Crystal & Space group & System & observed & Theory & Remark & Result \\
\hline
B$_{3}$Sb$_{2}$As & Imm2 & - & - & DFT (r2SCAN) & - & theoretical density 5.849 g cm⁻³; nearest-neighbor distance averaged over all atoms 2.143 Å; unit cell dimension a 3.606 Å; unit-cell edge length b 10.82 Å; lattice constant c 5.107 Å; mean bond length between the Sb site and its 4 nearest neighbours 2.264 Å \\
Ba$_{2}$SnTiO$_{6}$ (barium tin titanium oxide) & P4/mmm & +2% strain applied along the [100] axis & - & DFT (PBE) & - & mean atomic volume 14.0 Å^3/atom \\
Cs$_{2}$FeGaS$_{4}$ (cesium iron gallium sulfide) & C2 & (001) biaxial strain, ε = +3% & - & DFT (LDA) & doubtful & hole effective mass (harmonic mean over directions) 2.683 m_e \\
HfZrCl$_{6}$ (hafnium zirconium chloride) & P312 & at a pressure of 3 GPa & - & PBE+D3(BJ) & - & unit cell dimension a 5.915 Å; lattice constant c 5.728 Å; theoretical density 4.615 g cm⁻³; nearest-neighbor distance averaged over all atoms 2.486 Å; distance from chlorine to the closest atom in its first coordination shell 2.482 Å; maximum distance from Cl to its first-shell neighbors 2.520 Å \\
Cs2LiAlI6 & P4/mmm & - & - & DFT (PBEsol) & - & unit cell dimension a 5.745 Å; lattice constant c 11.59 Å; theoretical density 4.608 g cm⁻³; nearest-neighbor distance averaged over all atoms 2.994 Å \\
Co-Ni-Cu compound CoNi$_{2}$Cu & C2/m & (001) biaxial strain, ε = -1% & - & DFT (PBEsol) & - & computed energy band gap 0.00 eV \\
Sr$_{2}$NbTiO$_{6}$ (strontium niobium titanium oxide) & I4/m & - & - & DFT (PBEsol) & - & enthalpy of formation -3.12 eV per atom \\
Heusler Co$_{2}$FeGe & Fm-3m & - & - & DFT (LDA) & without LO-TO splitting & top zone-centre optical mode 260 cm-1 \\
Ti2TaC2Si & P63mc & +0.75% biaxial strain in the (0001) plane & - & DFT (PBE) & - & lattice strain perpendicular to the (0001) planes -0.640 % \\
Hf$_{3}$ZrN$_{4}$ (hafnium zirconium nitride) & Pm-3m & - & - & MACE-MPA-0 (machine-learned potential) & - & compression modulus 275 GPa \\
Mo$_{3}$Ti$_{3}$C$_{4}$Si$_{2}$ & P-3m1 & - & - & DFT (PBE) & - & enthalpy of formation -0.54 eV per atom \\
AgCsF$_{3}$ perovskite & - & - & volume 17.94 Å³/atom (diffraction) & SevenNet-0 (machine-learned potential) & - & mean atomic volume 19.0 Å^3/atom \\
Hg$_{2}$Cd$_{4}$SeTe$_{5}$ & P3m1 & - & - & MACE-MPA-0 (machine-learned potential) & - & enthalpy of formation -0.40 eV per atom \\
LaLu2AlO6 & Pmn21 & - & - & MACE-MPA-0 (machine-learned potential) & - & compression modulus 123 GPa \\
wurtzite AlSb & P63mc & - & AlSb (F-43m): Poisson's ratio 0.268 (isotropic average of measured elastic constants), longitudinal speed of sound 4.85 km/s (298 K), transverse speed of sound 2.84 km/s; AlSb (sphalerite, F-43m): Knoop hardness 3.87 GPa (25 g load) & WC & - & second-order elastic constant C$_{33}$ 112.2 GPa; second-order elastic constant C$_{44}$ 23.17 GPa; Poisson's ratio (Voigt–Reuss–Hill average) 0.276; empirically estimated Vickers hardness 4.343 GPa; longitudinal wave velocity of the polycrystalline aggregate 4.716 km/s; transverse sound velocity v$_{t}$ of the polycrystalline aggregate 2.622 km/s \\
Ru$_{2}$GeSi & P2$_{1}$ & - & - & DFT (PBE) & doubtful: it includes the strain energy of another functional's geometry & enthalpy of formation -0.36 eV per atom \\
BAl$_{2}$As$_{3}$ & P3m1 & - & - & GW (G0W0@PBE) & - & computed energy band gap 1.05 eV \\
molybdenum disulfide & - & 2D sheet & - & DFT (PBEsol) & - & work function 5.72 eV \\
Li2MnF6 & P42/mnm & - & - & r2SCAN+rVV10 & - & magnetic moment 0.33 μ_B/atom \\
Rb$_{2}$CdHfSe$_{4}$ (rubidium cadmium hafnium selenide) & P-6m2 & - & - & PET-OMat-S (machine-learned potential) & - & lowest optical-branch frequency at the BZ center (negative for an imaginary mode) 21.80 cm-1 \\
Cd3ZnSe2Te2 & Cm & -3% uniaxial strain along [001], other dimensions held & - & DFT (r2SCAN) & doubtful & strain energy E$_{s}$ 7.096 meV/atom \\
Cd$_{2}$SSe & R3m & (0001) biaxial strain, ε = +0.5% & - & vdW-DF & - & computed minimum direct energy gap 0.558 eV \\
GeSi5N8 & R-3m & +1.5% biaxial strain in the (0001) plane & - & DFT (PBEsol) & - & lattice strain perpendicular to the (0001) planes -0.378 % \\
ZnPbGeS$_{4}$ & R3m & - & - & MACE-MPA-0 (machine-learned potential) & doubtful: it includes the strain energy of another functional's geometry & enthalpy of formation -0.27 eV per atom \\